At the DFT-r2SCAN level, As substituting for C (site 1 of 3) in Ti6C5N (C2/m) (1 in 15) shows a ΔE$_{sub}$ of 2.82 eV.
According to DFT-PBEsol, Rb$_{2}$CaH$_{4}$ (I4/mmm, tetragonal) has an a-axis length of 4.439 angstrom, a cell parameter along the c axis of 14.58 angstrom, a density of 2.486 g/cm3, an avg. NN distance r$_{NN}$ of 2.419 angstrom and a minimum interatomic distance of 2.220 angstrom. Experimentally, it has a = 4.507, c = 14.863 Å (diffraction).
According to DFT-PBEsol, the lithium bismuthate(11$\bar{2}$0) surface (R$\bar{3}$c, rhombohedral) (5.4 Å film) has an avg. NN distance r$_{NN}$ of 1.997 angstrom, a vertical distance between the film's topmost and bottommost nuclei of 4.603 angstrom and a minimum interatomic distance of 1.924 angstrom.
According to DFT-r2SCAN, a substitutional P impurity at the N site in zirconium(III) nitride (P6$_{3}$/mmc, hexagonal) (12.5% P) has an average DOS within approximately ±0.4 eV of the Fermi level of 0.269 states/eV per atom.
According to DFT-PBEsol, a neutral Re monovacancy (site 3 of 4) in MgHfRe$_{2}$Fe$_{2}$ (Pm, monoclinic) (36-atom cell) (remark: doubtful) has a M$_{tot}$ per cell of 10.12 μB.
At the PBE+D3(BJ) level, In substituting for Ta in TaWS4 (P-6m2) (1 in 4) shows a ΔE$_{sub}$ of 4.21 eV.
According to MACE-MPA-0 (machine-learned potential), CoPd$_{2}$Ni (Pmm2, orthorhombic) has a lowest zone-centre optic mode frequency (negative when imaginary) of 111.4 cm-1.
According to DFT-PBE, a sheet of VCrBr6 has a largest on-site spin moment of 2.797 μB.